First-principles data

EAM (force field) run on orthorhombic CoFe (Cmmm, no. 65), -3% biaxial strain in the (001) plane, other dimensions held finished: energy relative to the unstrained cell = 31.03 meV/atom, mean in-plane stress, positive in tension = -15.83 GPa
PET-MAD-S 1.6 (machine-learned potential) run on trigonal HgZn2S3 (P3m1, no. 156), +1% biaxial strain in the (0001) plane finished: volume = 22 Å³/atom
DFT-PBEsol run on InS, sheet finished: hole mass (harmonic mean over directions) = 5.035 m_e
DFT-PBEsol run on rock-salt SrTe (Fm-3m), -1.5% biaxial strain in the (001) plane finished: volume = 35 Å³/atom
AM05 run on tetragonal LaScAl2O6 (I-42m, no. 121) finished: electron effective mass = 1.32 m_e
DFT (LDA) run on TaNbCo6 (P4/mmm), -1% uniaxial strain along [100] finished: volume = 11 Å³/atom
DFT-PBE run on rhombohedral ZnTlGaO4 (R3m, no. 160), on the lattice of ZnTlAlO4 finished: bulk modulus = 172 GPa
DFT-r2SCAN run on hexagonal NiGa2SnO6 (P-6m2, no. 187) finished: calculated band gap = 0.0 eV
RPBE run on hexagonal La2O2S (P-3m1), +1.5% biaxial strain in the (0001) plane (remark: without LO-TO splitting) finished: highest zone-center phonon = 393 cm-1
DFT-PBEsol run on cubic Mn3Ge (Pm-3n, no. 223), -1% uniaxial strain along [001] finished: density of states within about 0.2 eV of the Fermi level = 1.414 states/eV per atom, spin polarisation near the Fermi level = 40.05 %, largest spin moment on one atom = 0.764 μB, energy relative to the unstrained cell = 1.104 meV/atom, uniaxial stress, positive in tension = -2.813 GPa [measured: unstrained Mn3Ge (hexagonal, P63/mmc): ordered moment = 2 μB (for Mn, neutron diffraction)]
LDA+U run on CuCrO2 (C2/m), +1.6% uniaxial strain along [001] finished: largest spin moment on one atom = 2.837 μB [measured: unstrained CuCrO2 (R-3m): ordered moment = 2.8 μB (single crystal, for Cr, 5 K, neutron diffraction)]
DFT-PBEsol run on trigonal ScIn3N4 (P3m1, no. 156), -0.8% biaxial strain in the (0001) plane finished: lattice constant a = 3.501 Å, lattice constant c = 11.26 Å, density = 6.187 g/cm³, mean distance to the nearest neighbour = 2.121 Å, shortest distance from N to its first shell of neighbours = 2.082 Å, longest distance from N to its first shell of neighbours = 2.165 Å